WCoFe₆ (space group No. 69) / PET-OMat-S (machine-learned potential) / volume per atom: 11.5 A^3/atom
Mo₄W₅ (space group No. 12), -1% equibiaxial strain in (001) / PET-MAD-S 1.6 (machine-learned potential) / volume per atom: 15.7 A^3/atom
zinc selenide (space group No. 225) / rSCAN / volume per atom: 18.8 A^3/atom [observed: ZnSe (F-43m): volume 22.76 Å³/atom (diffraction)]
Kr (space group Fm-3m) / rVV10 / volume per atom: 41.9 A^3/atom
YbSbO₄ (space group No. 141) / hybrid DFT (HSE06) / volume per atom: 14.0 A^3/atom
In₃As₂Sb (space group No. 164), [0001] axis strained uniaxially by -2.4% / DFT (r2SCAN) / volume per atom: 24.6 A^3/atom
Mn3Pt4Cu (space group P4/mmm) / DFT (r2SCAN) (remark: not the ground state; doubtful: it relaxed to a cell whose proportions differ from the given one's by over 8%) / volume per atom: 14.6 A^3/atom
Ru₄ZnGa₅ (space group No. 123) / DFT (r2SCAN) / volume per atom: 13.7 A^3/atom
IrCo3CuAl3 (space group P4mm) / MACE-MPA-0 (machine-learned potential) / volume per atom: 12.5 A^3/atom
TaTiCo₃Cu (space group No. 160), [0001] axis strained uniaxially by +2.4% / MACE-MPA-0 (machine-learned potential) / volume per atom: 12.9 A^3/atom
CaSc2Pt3 (space group P4/mmm), -1.5% uniaxial strain along [001] / MACE-MPA-0 (machine-learned potential) / volume per atom: 19.1 A^3/atom
Zr2PtNiSi4 (space group Cmc21), +1.5% biaxial strain in the (001) plane / DFT (PBEsol) / volume per atom: 15.7 A^3/atom